First-principles data

Zn2P2O7 [C2/c] / r2SCAN+rVV10 / formation energy per atom: -2.2 eV/atom [measured: formation enthalpy = -600 kcal/mol (single crystal, 298.15 K)]
Mo5NiGe2 [I4/mcm] / PBEsol / formation energy per atom: -0.1 eV/atom
CoPS3 [C2/m] / r2SCAN / formation energy per atom: -0.4 eV/atom
ScPdZn [Cmcm] / r2SCAN / formation energy per atom: -0.7 eV/atom
Ge2TeBr2 [R-3m] / vdW-DF-cx / formation energy per atom: -0.3 eV/atom
BaAl2O4 [R3] / r2SCAN / formation energy per atom: -3.3 eV/atom [measured: BaAl2O4 (P63): formation enthalpy = -2324 kJ/mol (298 K, Kubaschewski's thermochemical tables)]
ThPaPt2 [P2_1/c] / r2SCAN / formation energy per atom: -1.1 eV/atom
LuPd2Ge2 [I4/mmm] / PBEsol / formation energy per atom: -0.8 eV/atom
K3PS4 [Pnma] / r2SCAN+rVV10 / formation energy per atom: -1.2 eV/atom
RaBe2S3 [Cmcm] / r2SCAN / formation energy per atom: -1.6 eV/atom
Sr2AlSbO6 [P4/mmm] / HSE06 / formation energy per atom: -2.5 eV/atom
LiThSb [I4/mmm] / r2SCAN / formation energy per atom: -0.8 eV/atom
CaPdAl [Cmcm] / r2SCAN / formation energy per atom: -0.7 eV/atom
WTe2 [P-6m2] / optB86b-vdW / formation energy per atom: 0.0 eV/atom [measured: WTe2 (Pmn21): formation enthalpy = -38 kJ/mol, or -0.131 eV/atom (single crystal, 298.15 K, fluorine combustion calorimetry)]
Cs2Li2HfTe4 [C2/m] / r2SCAN / formation energy per atom: -1.2 eV/atom
SrAl2Si2 [I4/mmm] / r2SCAN / formation energy per atom: -0.3 eV/atom